According to DFT (PBE), TaMo2 (space group I4/mmm) has a formation energy per atom of -0.2 eV atom⁻¹.

At the PET-OMat-S (machine-learned potential) level, TiTaAl2 (space group I4/mmm) shows a bulk elastic modulus of 137 GPa.

At the MS2 level, CsCl-type LiPb shows a D(E) averaged from about 0.2 eV below to about 0.2 eV above E_F of 0.327 states/eV per atom and a mean Fermi speed of 14.66 10⁵ m/s.

At the HSE06@PBE level, c-boron phosphide (at 5 GPa) shows a computed bandgap energy of 1.9 eV. In experiments on BP (zinc blende, F-43m) at ambient pressure, the band gap is 1.97 eV (single crystal, 298 K, indirect, electroluminescence).

According to DFT (PBE), Na4H3I (space group Pm-3m) has a bulk elastic modulus of 18 GPa.

At the MACE-MPA-0 (machine-learned potential) level, Rb2Na (space group P-3m1) shows a V/N of 71 Å^3/atom.

At the DFT (PBEsol) level, CrB-type calcium monosilicide (+1.6% biaxial strain in the (001) plane) shows a D(E) averaged from about 0.2 eV below to about 0.2 eV above E_F of 0.474 states/eV per atom, a mean Fermi speed of 3.738 10⁵ m/s, a free-carrier plasma energy averaged over all directions of 3.029 eV, a direction-averaged ρλ of 24.25 10⁻¹⁶ Ω m², an energy relative to the unstrained structure of 4.247 meV/atom and a mean in-plane stress (negative in compression) of 1.804 GPa.

At the Stillinger-Weber (force field) level, ordered ZnSe0.25Te0.75 (space group P-4m2) shows a V/N of 27 Å^3/atom.

At the revPBE+D3(BJ) level, 3C-silicon carbide (space group F-43m) (+1% uniaxial strain along [110]) shows a V/N of 10 Å^3/atom. Experiment gives unstrained SiC (F-43m) a volume of 10.35 Å³/atom (diffraction).

At the DFT (PBEsol) level, ordered Sc0.5Ga0.5N (space group P3m1) (-2% biaxial strain in the (0001) plane) shows a cell length a of 3.291 Å, a lattice constant c of 5.342 Å, a ρ of 4.729 g/cc, an average nearest-neighbor distance ⟨d_NN⟩ of 1.974 Å, a minimum distance from Ga to its nearest neighbors of 1.945 Å and a distance from gallium to the furthest atom in its first coordination sphere of 1.989 Å.

According to PET-OMAD-S (machine-learned potential), Pb3GeO8 (space group Immm) has a V/N of 13 Å^3/atom.

According to DFT (PBEsol), Li2O (space group Fm-3m) has a V/N of 8 Å^3/atom. When it is measured, the volume is 8.19 Å³/atom (diffraction).